First-principles data

According to DFT (r2SCAN), Ga2Al4P3As3 [Pmm2] has a formation enthalpy of -0.62 eV atom⁻¹. At the B1WC level, ordered HgS0.75Te0.25 [P-4m2] (using the Cd4S3Te cell parameters) (remark: doubtful: the k-mesh, or the interpolation on it, may be too coarse) shows a calculated Eg^dir of 0.416 eV. At the OFR2 level, ZrSi2 [Cmcm] (-1% biaxial strain in the (001) plane) shows a density of states within about 0.2 eV of the Fermi energy of 0.220 states/eV per atom, a ΔE vs. the undeformed cell of 2.619 meV/atom and an avg. in-plane stress (+ = tension) of -2.570 GPa. According to r2SCAN+D3(BJ)-ATM, Na3GaP2O8 [C2/m] (remark: doubtful: it includes the strain energy of another functional's geometry) has a formation enthalpy of -2.42 eV atom⁻¹. According to rev-vdW-DF2, K3HF2 [P-3m1] has a cell volume per atom of 20.1 Å^3/atom. According to B3PW91, ScAlN2 [C2/m] (+2% uniaxial strain along [100], other dimensions held) has a calculated Eg^dir of 3.124 eV. At the hybrid DFT (HSE06) level, Lu2RhNi [P4/mmm] shows a lowest optical phonon frequency at Γ (imaginary shown as negative) of 67.31 cm-1. According to DFT (LDA), MgAg2SiS4 [P-42m] has a cell volume per atom of 20.3 Å^3/atom. According to hybrid DFT (HSE06), ordered Au2AgZn0.5Cd0.5 [I4/mmm] (remark: without LO-TO splitting) has a maximum zone-center phonon frequency (no LO-TO splitting) of 154 cm-1. At the PET-OMAD-S (machine-learned potential) level, AlPS4 (aluminum thiophosphate) [I-4] (-3% (001) biaxial strain, out-of-plane dimension fixed) shows a ΔE vs. the undeformed cell of 6.308 meV/atom and an avg. in-plane stress (+ = tension) of -1.569 GPa. According to PET-OMAD-S (machine-learned potential), Ga7AlSb8 [R3m] has a VRH shear modulus G of 26.17 GPa, an aggregate Young's modulus Y (VRH) of 66.48 GPa, a C11 of 88.55 GPa, a C12 of 30.87 GPa, a C13 of 25.03 GPa and a C33 of 94.50 GPa. According to BEEF-vdW, Li4Cu [I4/mmm] has a cell volume per atom of 16.7 Å^3/atom. At the hybrid DFT (HSE06) level, TeSe3O [P1] (-2% (010) biaxial strain) shows a lowest optical phonon frequency at Γ (imaginary shown as negative) of 33.49 cm-1. At the DFT (r2SCAN) level, IrPt2Al2 [P-3m1] shows a lowest optical phonon frequency at Γ (imaginary shown as negative) of 121.6 cm-1. According to hybrid DFT (HSE06), AlB2-type titanium diboride [P6/mmm] has a density of states within about 0.2 eV of the Fermi energy of 0.100 states/eV per atom. At the BLYP level, MgAg2SiSSe3 [Cm] shows a cell volume per atom of 26.3 Å^3/atom. At the DFT (r2SCAN) level, In4BSb5 [Imm2] shows a cell volume per atom of 31.2 Å^3/atom. At the DFT (r2SCAN) level, NbRu3Si4 [R3] (remark: without LO-TO splitting) shows a maximum zone-center phonon frequency (no LO-TO splitting) of 434 cm-1. At the hybrid DFT (HSE06) level, Cs2KRbCa4Sb4 [I4mm] (-0.5% uniaxial strain along [100]) shows a calculated Eg^dir of 2.244 eV. According to DFT (r2SCAN), K2Ag2ThS4 [C2/m] has a low-frequency dielectric constant of 11.7. At the HSE06+D3(BJ) level, ordered MoSSe0.5Te0.5 [Cm] (+1% (100) biaxial strain) shows a cell volume per atom of 18.8 Å^3/atom. According to PET-MAD-S 1.6 (machine-learned potential), TaW3Mo2 [Cmm2] has a K0 of 199 GPa. According to AM05, Zn3Ge5 [R-3m] (remark: doubtful) has a density of states within about 0.2 eV of the Fermi energy of 0.341 states/eV per atom. According to PET-OMAD-S (machine-learned potential), ordered YAgSe0.5S1.5 [Cm] has a VRH shear modulus G of 21.55 GPa, an aggregate Young's modulus Y (VRH) of 57.04 GPa, a highest zone-center phonon frequency of the computed cell of 281.9 cm-1, a mixing energy relative to YAgS2 and YAgSe2 in the C2/m structure of 3.543 meV/atom, a polycrystalline Poisson's ratio ν (Hill average) of 0.324 and a longitudinal sound speed in the polycrystalline material of 4.025 km/s. According to rev-vdW-DF2, Ru2ZnP [P4/mmm] has a density of states within about 0.2 eV of the Fermi energy of 0.695 states/eV per atom and a mean carrier speed at the Fermi energy of 3.657 10⁵ m/s. At the hybrid DFT (HSE06) level, BaCuGaSi2 [I-4m2] shows a density of states within about 0.2 eV of the Fermi energy of 0.168 states/eV per atom. According to DFT (LDA), SnSiGe5C [Pm] (remark: doubtful: it includes the strain energy of another functional's geometry) has a mixing energy relative to SnSi6C and SnGe6C in the Pm structure of 13.35 meV/atom. According to DFT (LDA), TiAs2O6H2 [P-3] (remark: doubtful: it includes the strain energy of another functional's geometry) has a formation enthalpy of -1.60 eV atom⁻¹. According to DFT (r2SCAN), CsCdP [P63/mmc] has a calculated E_gap of 0.68 eV. Experiment gives CuAl (C2/m) a volume of 14.03 Å³/atom (diffraction). According to DFT (LDA), CuAl [P42/mmc] has a cell volume per atom of 12.7 Å^3/atom. According to DFT-PBEsol, W2IrCo [I4/mmm] has a resistivity ρ at 300 K of 8.1 μΩ-cm. At the r2SCAN+D4 level, Cs2Rb3AgO2Te [Pmm2] shows a formation enthalpy of -1.11 eV atom⁻¹.